With PBE, we obtain for Be3CoO4 [I-42m, #121] (remark: without LO-TO splitting) a top optical phonon of 741 cm⁻¹.
Calculations on CrN [I4/mmm, #139] with PBE (remark: doubtful) yield a density of states within about 0.4 eV of the Fermi level of 0.537 states/eV per atom.
Calculations on cubic SrZrO3 [Pm-3m] (at 1.5 GPa) with PBEsol yield a volume of 14.0 Å³ per atom. Measurements on SrZrO3 (Pnma) at ambient pressure find a volume of 13.79 Å³/atom (diffraction).
Calculations on thenardite (Na2SO4) [Fddd] with SevenNet-0+D3(BJ) (machine-learned potential) yield an energy of formation of -1.95 eV per atom. In the lab, it shows a formation enthalpy of -1387.2 kJ/mol (V, 298 K).
Calculations on ThOs2Si2 [I4/mmm, #139] (+3% uniaxial strain along [001], other dimensions held) with LDA yield a calculated band gap of 0.00 eV.
With MACE-MPA-0 (machine-learned potential), we obtain for InAl3O6 [Cm, #8] (remark: without LO-TO splitting) a top optical phonon of 799 cm⁻¹.
Calculations on L10 NiFe (+1.5% uniaxial strain along [001], other dimensions held) with PBE yield a density of states within about 0.2 eV of the Fermi level of 0.640 states/eV per atom, a mean Fermi velocity of 4.601 10⁵ m/s, a spin polarisation near the Fermi level of -48.54 %, a largest spin moment on one atom of 2.712 μB, an energy relative to the unstrained cell of 1.948 meV/atom and a uniaxial stress, positive in tension of 4.290 GPa. In the lab, unstrained Fe0.5Ni0.5 (alloy, Fm-3m) shows an ordered moment of 2.6 μB (for Fe, neutron diffraction and magnetometry).
Calculations on GeSi5 [Pmma, #51] (at 4.5 GPa) with PBE (remark: without LO-TO splitting) yield a top optical phonon of 518 cm⁻¹.
Calculations on SnO2 [P3221, #154] with MS2 yield a calculated band gap of 2.16 eV. Experimentally, SnO2 (rutile, P42/mnm) has a band gap of 3.8 eV (powder, UV-vis-NIR diffuse reflectance).
Calculations on Cd2AsCl [P3m1] (+2.4% biaxial strain in the (0001) plane) with PBE yield a volume of 31.5 Å³ per atom.
Calculations on VTaSi4 [Amm2] (on the lattice of TiTaSi4) with PBEsol yield a calculated band gap of 0.00 eV.
Calculations on HfWO5 [Pm, #6] (+0.75% uniaxial strain along [100]) with PBE yield a lattice constant a of 3.943 Å, a lattice constant b of 3.823 Å, a lattice constant c of 6.636 Å, a density of 7.447 g/cm³, a mean distance to the nearest neighbour of 1.904 Å and a shortest distance from Hf to its first shell of neighbours of 1.972 Å.